Calculations on orthorhombic ZrTi₂S (Cmcm, #63) with DFT (r2SCAN) yield a rigidity modulus of 86 GPa and a modulus of elasticity of 216 GPa. In experiments on AlN (P63mc), the volume is 10.43 Å³/atom (diffraction). With r²SCAN+rVV10, we obtain for wurtzite AlN (P63mc) a volume per atom of 10.4 Å^3/atom. With hybrid DFT (HSE06), we obtain for monoclinic Mg₂Sn₂AsP₃ (C2, #5) a computed direct gap E_g^dir of 1.87 eV. Calculations on LiNbO3-type manganese metastannate with r²SCAN+U yield a net magnetization of 0.00 μ_B/atom. Calculations on the (110) tetragonal Ca₅Ac₂ surface (I4/mmm, #139) with DFT (r2SCAN) yield a vacuum work function of 2.73 eV. Calculations on cubic Na₂TlBi (Fm3̄m, #225) with G0W0 from HSE06 with spin-orbit coupling yield an E_inv (G0W0, negative for inverted bands) of -0.08 eV and a class margin from G₀W₀ quasiparticle energies of 0.05 eV. Calculations on chalcopyrite zinc silicon diarsenide (light: sun, lifetime: 1, gap: HSE06, bands: semilocal) with a photovoltaic cell's simulation (drift-diffusion, with HSE06's gap and AMSET on r²SCAN's bands) yield a power conversion efficiency (PCE) under sunlight of 11.5 %, an open-circuit photovoltage under sunlight of 0.96 V, a short-circuit responsivity under the solar spectrum of 150 mA/W and a solar cell fill factor in sunlight of 80 %. With r²SCAN+U, we obtain for the (110) tetragonal Gd₂NiO₄ surface (I4/mmm, #139) (remark: perhaps lowered by a distortion) a surface energy per unit area of 0.82 J/m^2.